Compound  Space group  Case  Method  Volume [Å³/atom]  experiment
N2S3O2  C2/c  at 8 GPa  HSE06+D3(BJ)  12.9  -
Sc2InYN4  #10  -  PBEsol  12.3  -
Ti2Bi5S12  #12  -  PBEsol  23.5  -
Pt2SSe3  Cm  at 6 GPa  HSE06+D3(BJ)  17.2  -
tungsten diphosphide  #12  -1.5% equibiaxial strain in (100)  HSE06  14.1  unstrained WP2 (C2/m): volume = 14.60 Å³/atom (diffraction)
ZrSnNi4  #216  under 2.5 GPa  PBEsol  13.1  -
Zr2TiNbN4  #156  -  PBEsol  10.8  -
Cs3RbAu2P2  Pm  -  r²SCAN+SOC  34.3  -